Computed values

SrMg2P2 [P-3m1], on the lattice of SrMg2As2 by GGA-PBE => theoretical band gap E_g 1.50 eV
Pb2GaTaN4 [P4mm] by GGA-PBEsol => atomic volume 14.7 Å³/atom
MoRuN [I-4m2], at 12 GPa by PET-OMat-S (machine-learned potential) => atomic volume 11.3 Å³/atom
Zn5S2SeTe2 [I-4m2] by GGA-PBE => c33 74.65 GPa, c44 33.51 GPa, ν_H 0.295, longitudinal sound velocity v_l (polycrystalline) 4.261 km s⁻¹, polycrystalline transverse sound velocity 2.298 km s⁻¹, Debye temperature from elastic wave velocities 263.4 K
Sb2B3N5 [R3m], -1% uniaxial strain along [0001] by LAK => N(E) within ~0.2 eV of E_F 0.247 states/eV per atom
Al4P3As [Amm2] by GGA-PBE => theoretical smallest direct gap 1.480 eV
ScGa2N3 [Imm2] by MACE-MPA-0+D3(BJ) (machine-learned potential) (remark: without LO-TO splitting) => ω_max(Γ) 613 cm-1
WMoS4 [Pm], +2.25% biaxial strain in the (001) plane, other dimensions held by rev-vdW-DF2 => directionally averaged hole effective mass (harmonic mean) 0.669 m_e, strain energy E_s 15.93 meV atom⁻¹, mean in-plane normal stress in the tension-positive convention 6.011 GPa
ScNbPb4 [I422] by PET-OMat-S (machine-learned potential) => arithmetic mean of the Voigt and Reuss shear moduli 25.21 GPa, Hill-averaged Young's modulus 65.73 GPa, c11 86.70 GPa, c12 55.35 GPa, c13 30.96 GPa, c33 95.38 GPa
SD-Li2PNO2, +3% biaxial strain in the (010) plane by GGA-PBEsol => lattice parameter a 9.302 Å, cell parameter along the b axis 5.316 Å, lattice constant c 4.843 Å, mass per unit volume 2.520 g/cm3, mean nearest-neighbour distance 1.706 Å, smallest first-neighbour distance of phosphorus 1.563 Å; vs experiment: Li2PNO2 (Cmc21): a = 9.069, b = 5.4, c = 4.686 Å (powder X-ray diffraction, on the paper's own axes)
HfSi7C8 [P3m1] by RPBE (remark: doubtful: it includes the strain energy of another functional's geometry) => formation enthalpy -0.18 eV/atom
indium(II) sulfide, isolated sheet, on the lattice of InSe by LDA (remark: without LO-TO splitting) => ω_max(Γ) 271 cm-1
fluorite-type AuIn2 by WC => N(E) within ~0.2 eV of E_F 0.349 states/eV per atom, avg. Fermi velocity v_F 11.36 10⁵ m/s
normal spinel dimagnesium titanate [Fd-3m] by GGA-PBEsol => mass per unit volume 3.626 g/cm3, mean nearest-neighbour distance 1.908 Å, lattice parameter a 8.377 Å, mean distance d_avg of the 4 nearest atoms from the Ti site 1.839 Å; vs experiment: density = 3520 kg/m³ (cubic), a = 8.444 Å (qandilite, powder, 298 K, average of database entries)
MgSnO2I2 [Pmm2] by PBE+D3(BJ) => mass per unit volume 5.352 g/cm3, mean nearest-neighbour distance 2.348 Å, lattice parameter a 3.708 Å, cell parameter along the b axis 3.982 Å, lattice constant c 9.009 Å, mean distance d_avg of the 4 nearest atoms from the Sn site 2.125 Å
V2GaO4 [Fd-3m], -2% biaxial strain in the (110) plane by PET-MAD-S 1.6 (machine-learned potential) => strain energy E_s 6.823 meV atom⁻¹, mean in-plane normal stress in the tension-positive convention -5.412 GPa
Pb2Si3C3Sn2 [P3m1] by PET-MAD-S 1.6 (machine-learned potential) (remark: doubtful: it includes the strain energy of another functional's geometry) => formation enthalpy 0.39 eV/atom
PdNi2 [P-3m1] by PET-OMat-S (machine-learned potential) => c44 70.96 GPa
MgCdCl4, isolated sheet by HSE06@PBE => theoretical band gap E_g 5.81 eV
NaCrO2 [C2/m], -4.5% biaxial strain in the (001) plane, other dimensions held by GGA-PBEsol => electron effective mass 1.50 m_e
palladium ditelluride [P-3m1], +2.4% biaxial strain in the (0001) plane by GGA-PBE => atomic volume 26.7 Å³/atom; vs experiment: unstrained PdTe2 (P-3m1): volume = 23.90 Å³/atom (113 K, diffraction)
CaCdAsBr [P-6m2] by GGA-PBE (remark: doubtful) => arithmetic mean of the Voigt and Reuss shear moduli 10.29 GPa, Hill-averaged Young's modulus 28.06 GPa, c11 51.77 GPa, c12 42.06 GPa, c13 10.08 GPa, c33 78.96 GPa
WSi [P-6m2] by r²SCAN => N(E) within ~0.2 eV of E_F 0.305 states/eV per atom, avg. Fermi velocity v_F 5.016 10⁵ m/s, isotropically averaged Drude plasma energy 3.759 eV, bare in-plane plasma frequency ω_p,ab 3.390 eV, Drude plasma energy ħω_p along the c axis 4.404 eV, direction-averaged resistivity scaling figure of merit (ρ_0λ) 18.87 10⁻¹⁶ Ω m²
Ga2AlN3 [Imm2] by GGA-PBE => lattice parameter a 3.182 Å, cell parameter along the b axis 9.547 Å, lattice constant c 4.495 Å, mass per unit volume 5.068 g/cm3, mean nearest-neighbour distance 1.924 Å